Formula	Space group	Case	Functional	Remark	Result	lab value
orthorhombic CoSi	Pnma	-	DFT-LDA	-	formation energy per atom -0.66 eV atom⁻¹	CoSi (P213): formation enthalpy = -100 kJ/mol (298 K)
cubic Ag	Fm-3m	-	revPBE	-	compression modulus 74 GPa	bulk modulus = 100 GPa (fcc)
Mg4GdZn8	C2/m	-	PBE+U	-	unit cell dimension a 10.77 Å; b lattice parameter 9.309 Å; lattice parameter c 5.458 Å; lattice angle β of the conventional cell 120.2 °	-
trigonal ordered Cd0.5Zn0.5S	P3m1	-	DFT (PBEsol)	-	minimum optical phonon frequency ω_min at the Γ point (imaginary modes negative) 56.52 cm^-1	-
rhombohedral ordered AlP0.5Sb0.5	R3m	ε_biax = +1% in the (0001) plane	HSE06 hybrid DFT	-	calculated lowest direct bandgap 1.026 eV	-
monoclinic Ge2HfN4	Pm	-	PET-OMat-S (machine-learned potential)	-	formation energy per atom -0.51 eV atom⁻¹	-
Al2AsSb	P3m1	-	PW91	-	m_h* (harmonic average over directions) 0.227 m0	-
ScInN2	Cmmm	-	DFT (PBEsol)	doubtful	electron band mass 0.55 m0	-
HfCoSi2	Pmmm	-	DFT (PBEsol)	-	density of states within about 0.2 eV of the Fermi energy 0.572 states/eV per atom; average v_F 4.112 10⁵ m/s	-
trigonal AuCdSn2	P-3m1	-	DFT (PBEsol)	-	formation energy per atom -0.11 eV atom⁻¹	-
tetragonal Pd5InAs	P4/mmm	ε_biax = +2% in the (001) plane	DFT (PBE)	-	strain perpendicular to the (001) plane -1.993 %	-
CaF2	Fm-3m	-	SevenNet-0 (machine-learned potential)	-	mean atomic volume 14.0 Å³/atom	volume = 13.58 Å³/atom (diffraction)